Calculated properties

crystal  space group  system  functional  remark  calculated band gap [eV]  experiment
ReSeTe  -  freestanding sheet  r²SCAN+SOC  -  0.00  -
GeS2  -  freestanding sheet, +3% uniaxial strain in its plane, at right angles to a shortest lattice vector, other dimensions held  HSE06@PBE  -  2.25  -
SiGe  Imm2  +2% biaxial strain in the (001) plane  B3PW91  doubtful: the step to a band edge, which was taken from another method's bands, may not hold here  1.02  Si0.5Ge0.5 (alloy, amorphous): optical gap 1.43 eV (film, hydrogenated a-Si,Ge:H, about 50 at.% Ge, magnetron sputtered, Tauc plot)
SnSiO4  Cmmm  -  GW (G₀W₀@PBE)  -  3.69  -
Ga5AlN6  P31m  +4.5% biaxial strain in the (0001) plane, other dimensions held  PBEsol  -  1.58  -
Mn2FeNi3  Pmmm  +6.75% shear strain between [010] and [100]  LAK  -  0.00  -
Hf2TaSe6  P-3m1  +2.25% shear strain between [11-20] and [1-100]  rev-vdW-DF2  -  0.00  -
Te  Cmmm  -  HSE06  -  0.00  Te (P3121): band gap 0.34 eV (at 10 K, by optical absorption, on a single crystal)
RuIn3  P4_2/mnm  -  LDA (VWN)  -  0.25  -
CdPbO2  P4mm  -  vdW-DF-C09  -  1.19  -
GaInN2  P3m1  -  HSE06  -  1.43  In0.5Ga0.5N (alloy, wurtzite, P63mc): band gap 1.75 eV (film, 295 K, optical absorption)
AlN  P63/mmc  started as NiAs type  RPBE  -  4.58  AlN (2H, P63mc): band gap 6.2 eV (direct)
Fe2Co7Ni  P3m1  +4.5% biaxial strain in the (0001) plane  PBE  -  0.00  -
GaAlN2  P3m1  -0.5% biaxial strain in the (0001) plane  HSE06@PBE  -  4.01  -
Rb3CuO2  R-3c  +2.25% shear strain between [0001] and [11-20]  HSEsol  -  2.90  -
Ba2TiRuO6  P4/mmm  -  WC  -  0.00  -
Ba2ZrTiO6  Fm-3m  -  GW (G₀W₀@PBE)  -  3.65  Ba2ZrTiO6 (alloy, Pm-3m): band gap 3.3 eV (diffuse reflectance)
CuAu-ordered InGaP2  P-4m2  -  HSE06@PBE  -  1.48  Ga0.5In0.5P (alloy, F-43m): band gap 1.98 eV
AgBiCl4  -  sheet, +1% uniaxial strain along a shortest lattice vector  HSE06@PBE  -  3.08  -
monoclinic NaOH  -  +0.75% biaxial strain in the (010) plane  HSE06@PBE  -  4.79  -
MoTe2  -  freestanding sheet, +6% biaxial strain in its plane  GLLB-SC  -  0.89  -
Sc2AlB3N6  P-6  on the lattice of Ga2AlB3N6  PBE+D3(BJ)  -  1.60  -
TiO2  P6_222  +3% shear strain between [1-100] and [11-20]  HSE06  -  5.07  unstrained TiO2 (anatase, I41/amd): band gap 3.2 eV (bulk)
Li2TaNbO6  R3  +2.25% biaxial strain in the (10-10) plane  HSE06@PBE  -  5.97  -